When Sc2AlN3 (space group P-3m1) (-1% uniaxial strain along [11-20]) is calculated with GGA-PBEsol, the lattice parameter a is 3.077 angstrom, the c-axis lattice parameter is 14.99 angstrom, the mass per unit volume is 4.320 g/cm^3, the mean distance to the closest neighbouring atom is 2.143 angstrom, the shortest N–X distance (X in the first shell) is 2.087 angstrom and the maximum first-shell N–neighbour separation r_max is 2.213 angstrom. When rutile-type magnesium fluoride (in the FeF2 lattice) is calculated with GGA-PBE, the calculated electronic band gap is 6.45 eV. In the lab, unstrained MgF2 (P42/mnm) shows an optical gap of 11.8 eV (single crystal). When W3Mo (space group P2/m) is calculated with GGA-PBE, the mean density of states in a window of roughly ±0.2 eV centred on EF is 0.491 states/eV per atom. We ran DFT-LDA on cubic TaS2 (tantalum disulfide) (space group Pa-3) and found that its average volume per atom is 17.7 Å^3/atom. Experiment gives TaS2 (Fmm2) a volume of 35.06 Å³/atom (diffraction). We ran HSE06@PBE on monoclinic ordered Sn0.5Si0.5O2 (space group C2) (ε_[001] = -1%, uniaxial) and found that its calculated electronic band gap is 4.67 eV. When tetragonal BaSnO2S (space group P4/mmm) is calculated with RPBE, the average volume per atom is 19.6 Å^3/atom. We ran DFT-LDA on CoNiSi4 (space group P4/mmm) (at 6 GPa) and found that its mean density of states in a window of roughly ±0.2 eV centred on EF is 0.172 states/eV per atom. We ran SevenNet-0 (machine-learned potential) on orthorhombic ordered Mg0.25Cd0.75S0.5Se0.5 (space group Amm2) and found that its G_VRH is 13.71 GPa and its aggregate Young's modulus Y (VRH) is 37.44 GPa. We ran r²SCAN on cubic NaHgCl3 (sodium trichloromercurate) (space group Pm-3m) and found that its formation energy per atom is -1.08 eV atom⁻¹. We ran PBE+U on GdV6Ge4Si2 (space group P6/mmm) and found that its lattice parameter a is 5.248 angstrom and its c-axis lattice parameter is 8.382 angstrom. When hexagonal AlBP2 (space group P-6m2) (external pressure of 1.5 GPa) is calculated with PBEsol+D3(BJ), the average volume per atom is 13.9 Å^3/atom. When monoclinic ordered W0.2Mo0.8S2 (space group Cm) (under biaxial strain of +1% in the (100) plane) is calculated with PBE+D3(BJ), the average volume per atom is 17.5 Å^3/atom. We ran PBE+D3(BJ) on hexagonal NbMo2ReS8 (space group P-6m2) and found that its lattice parameter a is 3.201 angstrom, its c-axis lattice parameter is 23.71 angstrom, its mass per unit volume is 5.742 g/cm^3 and its mean distance to the closest neighbouring atom is 2.412 angstrom. When rhombohedral GaAlNAs (space group R3m) is calculated with GGA-PBEsol, the mean density of states in a window of roughly ±0.2 eV centred on EF is 0.139 states/eV per atom. When Cd3ZnS2Se2 (space group P3m1) is calculated with GGA-PBEsol, the lattice parameter a is 4.115 angstrom, the c-axis lattice parameter is 13.65 angstrom, the mass per unit volume is 5.183 g/cm^3 and the mean distance to the closest neighbouring atom is 2.500 angstrom. We ran MACE-MPA-0 (machine-learned potential) on orthorhombic Pb2SbNbO6 (space group Amm2) and found that its formation energy per atom is -1.77 eV atom⁻¹.